[PBEsol] tetragonal scheelite VBiO4: lattice parameter a = 5.112 Å, lattice parameter c = 11.57 Å, crystallographic density Dx = 7.117 g/cm3, ⟨dNN⟩ = 1.843 Å, shortest interatomic distance = 1.728 Å [expt.: a = 5.147, c = 11.722 Å (tetragonal scheelite type); VBiO4 (pucherite, Pbcn): density 6.57 g/cm³]
[PW91] NiAs-type MnSb: net spin moment = 1.6 μB/atom [expt.: saturation moment per atom 1.75 μB (0 K)]
[HSE06] CuCl (P42/ncm): calculated minimum direct band gap = 3.695 eV [expt.: CuCl (F-43m): optical gap 3.2 eV (Z3 exciton absorption)]
[PBE] Ti2ZrO (Cmmm, #65): calculated bandgap energy = 0.0 eV
[PBE] Zr2Si (I4/mcm, #140): average DOS within approximately ±0.4 eV of the Fermi level = 0.568 states/eV per atom
[r2SCAN+rVV10] MoW2S3Se3 (Cm, #8), sheet, layer count 1: calculated bandgap energy = 1.8 eV
[r2SCAN+D4] Na3LiF4 (Pm-3m) (remark: doubtful: the cell and its end members may not have kept one structure): LiF–NaF mixing energy (Fm-3m endmembers as reference) = 52.70 meV atom⁻¹
[LDA] SnSSe (Cm, #8), sheet, number of layers: 2 (remark: doubtful): electron affinity = 5.5 eV
[SevenNet-l3i5 (machine-learned potential)] Nb5TaS4O4 (Pm, #6): ΔHf = -1.4 eV atom⁻¹
[PBEsol] Co6NbGe6 (P6/mmm, #191), (10-11) facet, 7.5 Å thick: average DOS within approximately ±0.2 eV of the Fermi level = 0.782 states/eV per atom
[revPBE] BaAl4, (100) film, about 9 Å thick: average DOS within approximately ±0.2 eV of the Fermi level = 0.504 states/eV per atom
[PBEsol] rutile RuO2, aluminum on the ruthenium site (Al_Ru), 1/8 substitution: substitution energy = -4.3 eV
[MACE-MPA-0 (machine-learned potential)] Co2Rh (Immm, #71), (010) facet, 3.6 Å thick: surface energy σ = 2.3 J m⁻²
[r2SCAN+D3(BJ)] InGa3S4 (P3m1), neutral In vacancy, 32-atom cell, from the pure elements: E_form = 3.7 eV
[PBEsol+D3(BJ)] AlF3 (Cmcm), Ge substituting for Al (site 1 of 2), 1 in 6: total spin magnetic moment of the cell = 1 Bohr magnetons, maximum local spin moment = 0.394 Bohr magnetons
[TPSS] Al2Ru (I4/mmm, #139), (100) facet, 4.7 Å thick: WF = 4.3 eV